First-principles data

1. AgScSnO4 (I-4): DD-RSH-CAM+SOC calculated lowest direct bandgap 4.993 eV
2. Zn3Cd3S2Se4 (Cm, No. 8): DFT (PBEsol) calculated lowest direct bandgap 0.940 eV
3. AlSnInSc (Pmmm, No. 47): WC (remark: doubtful) mean carrier speed at the Fermi energy 5.879 10⁵ m/s
4. RuScGe (P-62m, No. 189): r2SCAN+rVV10 density of states within about 0.2 eV of the Fermi energy 0.274 states/eV per atom
5. YCsTe2 (R3m, No. 160): optB88-vdW (remark: doubtful: it includes the strain energy of another functional's geometry) E_f -1.5 eV atom⁻¹
6. NbTaHfC3 (Imm2, No. 44): r2SCAN meta-GGA density of states within about 0.2 eV of the Fermi energy 0.279 states/eV per atom
7. CoGe2 (I4/mcm, No. 140): DFT (PBEsol) volume 14 Å^3/atom
8. HfTaSi2C4 (P3m1): HSE06 hybrid DFT compression modulus 197 GPa
9. NdCsS2 (P6_3/mmc, No. 194), (0001) biaxial strain, ε = -3%: DFT (PBEsol) largest local magnetic moment (spin contribution) 2.900 μ_B, energy relative to the unstrained structure 14.43 meV per atom, ⟨σ_∥⟩ (tension positive) -2.623 GPa
10. AgLiS (F-43m, No. 216): TASK calculated E_gap 1.8 eV
11. In2AlNb6C3 (Cm, No. 8): r2SCAN meta-GGA volume 15 Å^3/atom
12. K6B2SbAsP2 (P1): DFT (PBEsol) aggregate compressional wave velocity V_P 3.429 km s⁻¹, polycrystalline transverse sound velocity 1.764 km s⁻¹, Debye temperature Θ_D from the average sound velocity 188.0 K
13. In2NiCa (Cmcm, No. 63): HSE06 hybrid DFT E_f -0.4 eV atom⁻¹
14. GaAlZn2Ag2Se6 (P1, No. 1): PET-MAD-S 1.6 (machine-learned potential) compression modulus 55 GPa
15. MoWSe4 (R3m, No. 160), using the WMoS4 cell parameters: HSE06 hybrid DFT calculated E_gap 1.1 eV [measured: Mo0.5W0.5Se2 (monolayer, P63/mmc): optical gap = 1.63 eV (monolayer, 12 K, photoluminescence)]
16. Zn2BeS3 (P3m1, No. 156), at a pressure of 1 GPa: G0W0+BSE index of refraction n at a wavelength of 589 nm accounting for electron-hole attraction 2.390
17. Ca2PF (Pmmn, No. 59), (001) biaxial strain, ε = +1%: r2SCAN meta-GGA energy relative to the unstrained structure 1.460 meV per atom, ⟨σ_∥⟩ (tension positive) 1.087 GPa
18. TaTiO4 (I4_1md, No. 109): HSE06 hybrid DFT net spin moment 0.2 Bohr magnetons per atom
19. SrAl2SiSn (P3m1, No. 156): DFT (PBEsol) compression modulus 52 GPa
20. Mg3PbSeTe3 (Pmm2, No. 25): DFT-LDA E_f -0.7 eV atom⁻¹
21. In2La3 (Immm, No. 71): PET-OMat-S (machine-learned potential) G_VRH 17.10 GPa, polycrystalline Young's modulus (Hill) 44.57 GPa, Poisson's ratio from the Hill-averaged bulk and shear moduli 0.303, aggregate compressional wave velocity V_P 3.032 km s⁻¹, polycrystalline transverse sound velocity 1.612 km s⁻¹, Debye temperature Θ_D from the average sound velocity 167.8 K
22. LaVO4 (I41/a): DFT (PBEsol) (remark: without LO-TO splitting) highest-frequency Γ mode without LO–TO splitting 835 1/cm [measured: LaVO4 (monazite, P21/c): highest zone-centre phonon = 881 cm⁻¹ (infrared)]
23. ZnNi4Yb (F-43m, No. 216): DFT-LDA volume 12 Å^3/atom
24. Mn3N (P6_322, No. 182): optB88-vdW (remark: not the ground state) density of states within about 0.2 eV of the Fermi energy 1.293 states/eV per atom, spin polarization near the Fermi level 16.40 %, largest local magnetic moment (spin contribution) 0.833 μ_B